With PBE+D3(BJ), we obtain for InBi (#129) (under uniaxial strain of -2.4% in the [001] direction) (remark: doubtful) a density of states within about 0.2 eV of the Fermi level of 0.344 states/eV per atom.
With B3LYP, we obtain for HfZrO₄ (#59) a theoretical band gap of 6.20 eV.
With LDA, we obtain for ilmenite-type MgGeO3 (R-3) a volume of 9.5 Å³ per atom. Experiment gives MgGeO3 (R-3) a volume of 9.67 Å³/atom (diffraction).
Calculations on Ga4P3As (Cm) with SevenNet-0 (machine-learned potential) yield a shear modulus (Hill average) of 29.68 GPa and a Young's modulus (Hill average) of 78.20 GPa.